Calculated properties

[PBE] Heusler SnAg2Li (Fm-3m), (110) slab, 9.3 Å thick film (remark: doubtful: it includes the strain energy of another functional's geometry): E_surf = 0.56 J/m^2
[PBE] B2PN (P-4m2), oxygen substitutional on nitrogen, sublattice concentration 1/8: theoretical energy gap between occupied and unoccupied states = 0.000 eV
[SevenNet-0 (machine-learned potential)] TiZrSr2O6 (P4/mmm): V/N = 13.5 Å3/atom
[r2SCAN] TiZrHfN3 (P3m1), (11-20) slab, 7.8 Å thick film: avg. NN distance rNN = 2.096 Å, distance between the top and bottom atomic planes of the slab = 6.295 Å, minimum nearest-neighbour distance = 1.978 Å
[GFN1-xTB (tight binding)] HfGeSi4N8 (Pm) (remark: doubtful): hole conductivity effective mass (directional harmonic mean) = 1.617 m0
[RPBE] SnHfS4 (P2_1), (100) slab, 18.6 Å thick film: electron affinity χ = 5.66 eV
[PBE] NbZrPbSrO6 (P2/m) (remark: doubtful: it includes the strain energy of another functional's geometry): heat of formation = -2.61 eV per atom
[PBE+D3(BJ)] InAlBPAs2 (C222_1): hole conductivity effective mass (directional harmonic mean) = 0.179 m0
[r2SCAN] 2H-CoAgO2 (P6_3/mmc), (11-20) slab, 7.2 Å thick film: valence band maximum below the vacuum level = 4.73 eV
[PBE0] tetragonal perovskite TiPbO3: theoretical largest gap near EF = 3.676 eV, theoretical energy gap between occupied and unoccupied states = 3.676 eV
[rev-vdW-DF2] BiSb5Se2Te7 (Cm), sheet, 1-layer: CBM effective mass = 0.11 m0
[PBEsol] AlSr3N3 (P6_3/m), (0001) slab, 13.3 Å thick film: avg. NN distance rNN = 2.148 Å, distance between the top and bottom atomic planes of the slab = 10.83 Å, minimum nearest-neighbour distance = 1.850 Å
[PBE0@PBE] BN (P-6m2), sheet, 2-layer: theoretical bandgap energy = 6.39 eV; vs experimental value: BN (P-6m2): optical gap 5.83 eV (film, 1 layer, UV-vis absorption)
[Stillinger-Weber (force field)] CdHg3Zn2Te6 (P1): V/N = 31.9 Å3/atom
[r2SCAN] ZrSiS (P4/nmm), selenium substitutional on sulfur, sublattice concentration 1/8: cell parameter a = 3.556 Å, c = 8.213 Å, average of the 5 shortest interatomic distances from the doping site = 2.760 Å, ΔV_atom/V_atom = 1.191 %
[revPBE] SiO2, (10-10) film, about 7 Å thick: valence band maximum below the vacuum level = 7.28 eV